Task: estimate the PBE+D3(BJ) result for alpha-SnO (P4/nmm, tetragonal) (biaxially strained by -1.6% in the (001) plane).
Answer: volume 17.1 Å³/atom
When unstrained SnO (P4/nmm) is measured, the volume is 17.48 Å³/atom (diffraction).

Q: What does DFT-PBE give for a 2D sheet of HfTiSe2Te2?
A: The density of states within about 0.2 eV of the Fermi level is 0.305 states/eV per atom.

Q: What does DFT-PBE give for a 2D sheet of platinum sulfide (PtS2) (biaxial in-plane strain ε = +1.2%)?
A: The electron affinity is 4.63 eV.

Task: estimate the DFT-PBEsol result for calcium gold arsenide (Ca2AuAs) (Fm-3m, cubic) (biaxially strained by +3% in the (110) plane).
Answer: density 6.159 g/cm³, mean distance to the nearest neighbour 3.082 Å, shortest distance from Au to its first shell of neighbours 3.091 Å, longest distance from Au to its first shell of neighbours 3.183 Å and strain normal to the (110) plane -2.093 %

Task: estimate the DFT (LDA) result for tungsten molybdenum nitride (WMo3N4) (P2/m, monoclinic) (+3% strain applied along the [010] axis).
Answer: density of states within about 0.2 eV of the Fermi level 0.444 states/eV per atom

Q: What does DFT-PBEsol give for iridium sulfide (IrS2) (Pnnm, orthorhombic)?
A: The density is 8.719 g/cm³, the mean distance to the nearest neighbour is 2.341 Å, the lattice constant a is 4.784 Å, the lattice constant b is 5.627 Å, the lattice constant c is 3.627 Å and the mean distance from the Ir site to its 6 nearest neighbours is 2.344 Å.
In the lab, IrS2 (Pnma) shows a density of 8.43 g/cm³ (300 K).

Task: estimate the WC result for cadmium mercury sulfide (CdHgS2) (P-4m2, tetragonal) (biaxially strained by -2.25% in the (001) plane) (remark: doubtful: the gap is so narrow that the bands may be crossed or inverted).
Answer: calculated smallest direct gap 0.115 eV

Q: What does DFT-PBEsol give for TaWCN (R3m, rhombohedral)?
A: The lowest optical phonon at the zone centre (negative if imaginary) is 126.2 cm⁻¹.

Q: What does DFT-PBE give for vanadium molybdenum sulfide (VMoS5) (I4mm, tetragonal)?
A: The density of states within about 0.2 eV of the Fermi level is 0.666 states/eV per atom.

Task: estimate the DFT-PBEsol result for NiGe (F-43m).
Answer: energy of formation 0.31 eV/atom

Task: estimate the DFT-PBEsol result for Sr2HfGeO6 (Fm-3m) (on the lattice of Sr2HfSnO6) (remark: doubtful).
Answer: hole mass (harmonic mean over directions) 1.229 m_e

Q: What does DFT-PBE give for Li2PdIn (F-43m) (+0.75% uniaxial strain along [111])?
A: The density of states within about 0.2 eV of the Fermi level is 0.369 states/eV per atom and the mean Fermi velocity is 8.875 10⁵ m/s.

Task: estimate the DFT-PBEsol result for double perovskite Cs2AgInBr6 (under 3 GPa pressure) (remark: without LO-TO splitting).
Answer: top optical phonon 205 cm-1

Q: What does PET-OMat-S (machine-learned potential) give for cadmium cobalt selenide (CdCoSe2) (R3m, rhombohedral)?
A: The volume is 25.3 Å³/atom.

Q: What does DFT-r2SCAN give for titanium gallium antimonide (Ti6GaSb) (P-6m2, hexagonal)?
A: The volume is 17.0 Å³/atom.

Task: estimate the r²SCAN+rVV10 result for barium strontium zirconium oxide (BaSrZr2O6) (P4/mmm, tetragonal) (shear strain of +3.6% between the [100] and [001] directions) (remark: doubtful).
Answer: hole mass (harmonic mean over directions) 1.288 m_e

Q: What does r²SCAN+rVV10+SOC give for intermetallic In5Sn (R32, rhombohedral) (biaxially strained by -2% in the (0001) plane) (remark: doubtful: the k-mesh, or the interpolation on it, may be too coarse)?
A: The density of states within about 0.2 eV of the Fermi level is 0.501 states/eV per atom.

Q: What does rSCAN give for Mg3ZnO4 (C2/m)?
A: The calculated band gap is 4.04 eV.

Task: estimate the r²SCAN+D4 result for AuBiH4 (Cmmm).
Answer: density of states within about 0.2 eV of the Fermi level 0.226 states/eV per atom

Task: estimate the PET-OMAD-S (machine-learned potential) result for intermetallic Ag2Bi (R-3m, rhombohedral).
Answer: bulk modulus 76 GPa

Q: What does DFT-PBE give for TiSiC2 (P63mc, hexagonal) (under biaxial strain of -3% in the (0001) plane, other dimensions fixed)?
A: The calculated smallest direct gap is 0.783 eV.

Q: What does DFT-PBE give for intermetallic TiCoAgAl (P4mm, tetragonal)?
A: The energy of formation is -0.25 eV/atom.

Q: What does DFT-PBEsol give for NaBiS2 (R-3m) (+2.25% biaxial strain in the (0001) plane, other dimensions held)?
A: The calculated smallest direct gap is 1.448 eV.
When NaBiS2 (alloy, Fm-3m) is measured, the band gap is 1.4 eV (nanostructure, optical absorption).

Task: estimate the DFT-PBE result for Mg3Zn2S5 (Immm) (-3% uniaxial strain along [010]).
Answer: mean electron mass 0.31 m_e